Calculated properties

ZnMg$_4$O$_5$ [C2/m, #12] by MACE-MPA-0+D3(BJ) (machine-learned potential) (remark: without LO-TO splitting) => top optical phonon 563 cm⁻¹
HgCdSSe(11$\bar{2}$0) surface [P3m1, #156], 6.5 Å thick film by PBEsol => ionization potential 5.84 eV
Mo$_3$TaTi$_2$ [Cmmm, #65] by PBEsol => lattice constant a 3.176 Å, lattice constant b 4.592 Å, lattice constant c 12.96 Å, density 9.920 g/cm³, mean distance to the nearest neighbour 2.666 Å, shortest distance between two atoms 2.640 Å
TiGeSi(100) surface [Fdd2, #43], 4.9 Å thick film by PBEsol => work function 4.74 eV
InAl$_3$P$_2$As$_2$ [Fmm2, #42] by PET-OMAD-S+D3(BJ) (machine-learned potential) => energy of formation -0.36 eV per atom
HP3-silicon disulfide by PBE => lattice constant a 5.647 Å, lattice constant c 8.728 Å, density 2.200 g/cm³, mean distance to the nearest neighbour 2.158 Å, mean distance from S to its 2 nearest neighbours 2.158 Å [measured: a = 5.42, c = 8.718 Å (X-ray diffraction); SiS2 (orthorhombic, Ibam): density 2.02 g/cm³]
Al$_3$Sc$_5$N$_8$ [Cmm2, #35], neutral antisite scandium on the aluminum sublattice (site 1 of 2), vs. pure elements, 32 atoms/cell by PBEsol => defect formation energy -1.45 eV
TiHfSiGe [Pm, #6] by rev-vdW-DF2 (remark: doubtful: it includes the strain energy of another functional's geometry) => energy of formation -0.70 eV per atom
TiZrSi$_2$ [P2$_1$/m, #11] by LDA => volume 15.6 Å³ per atom
MoW$_2$(10$\bar{1}$0) surface [P$\bar{3}$m1, #164], 15.4 Å thick film by LDA => density of states within about 0.2 eV of the Fermi level 0.598 states/eV per atom
InGaNAs [P3m1], (11-20) surface, 3.5 Å film by PBE => calculated smallest direct gap 1.313 eV
Pb$_2$O$_3$ (lead sesquioxide) [P2$_1$/c, #14], (010) slab, 8.6 Å thick film by r2SCAN (remark: doubtful: it includes the strain energy of another functional's geometry) => surface energy 0.76 J/m²
SnZn$_2$GeN$_4$ [Pc, #7] by PBE => volume 12.8 Å³ per atom
CoFeSeTe [Pmm2, #25], 2D form, 2-layer slab by rev-vdW-DF2 (remark: doubtful) => work function 4.02 eV
ordered In0.5Ga0.25Al0.25Sb [#8] by PBE => volume 33.1 Å³ per atom
α-tungsten diphosphide(100) surface, 11.2 Å thick film by r2SCAN (remark: doubtful: it includes the strain energy of another functional's geometry) => surface energy 1.63 J/m²
Ti$_2$NiMnO$_6$ [R3, #146], neutral antisite titanium on the manganese sublattice, 40-site supercell by revPBE => calculated widest gap near the Fermi level 0.606 eV, calculated gap between filled and empty levels 0.000 eV
cubic perovskite barium zirconate by LDA => lattice constant a 4.161 Å [measured: a = 4.193 Å (cubic perovskite)]
ordered GaAl0.5In0.5O3 [#146] by PBEsol => bulk modulus 203 GPa
SbAs$_7$ [Pm, #6] by r2SCAN+D3(BJ) (remark: doubtful) => density of states within about 0.4 eV of the Fermi level 0.108 states/eV per atom
zinc blende indium phosphide(110) surface [F$\bar{4}$3m, #216], 8.4 Å thick film by PBEsol (remark: doubtful: it includes the strain energy of another functional's geometry) => surface energy 0.67 J/m² [measured: surface energy 0.86 J/m² (single crystal, (110) face, indentation bend fracture)]
6R-lead iodide [R$\bar{3}$m, #166], 2D form, 3-layer slab by r2SCAN+rVV10 => ionization potential 6.48 eV
AlGaTi$_4$C$_2$ [P$\bar{6}$m2, #187], neutral gallium vacancy defect, 32-site supercell by PBEsol => mean outward shift of the defect site's first shell of neighbours 0.003 Å, largest shift of a host atom 0.032 Å
Ga$_2$ZrScGe$_2$(010) surface [Amm2, #38], 7.7 Å thick film by r2SCAN => surface energy 1.21 J/m²
WTaO$_4$(010) surface [Cmmm, #65], 3.5 Å thick film by r2SCAN => surface energy 1.58 J/m²
AlVMnB$_2$ [C2/m, #12] by MACE-MPA-0 (machine-learned potential) => bulk modulus 220 GPa
PtK$_2$C$_2$, (11$\bar{2}$0) surface slab, slab thickness of about 10 Å, surface indexed in the ordered cell by HSE06@PBE => calculated smallest direct gap 1.513 eV
tetragonal lanthanum oxychloride(100) surface [P4/nmm, #129], 10.3 Å thick film by r2SCAN => ionization potential 5.77 eV
tetragonal hafnium dihydride, neutral hafnium vacancy defect, 48-site supercell by rSCAN => density of states within about 0.4 eV of the Fermi level 0.194 states/eV per atom
orthorhombic zinc germanium nitride(100) surface, 5.5 Å thick film by PBE+D3(BJ) => ionization potential 5.66 eV
HgCdS$_2$(11$\bar{2}$0) surface [R3m, #160], 6.2 Å thick film by PET-MAD-S 1.6 (machine-learned potential) => surface energy 0.39 J/m²
HgGa(001) surface [P2$_1$3, #198], 5.7 Å thick film by PET-MAD-S 1.6 (machine-learned potential) => surface energy 0.19 J/m²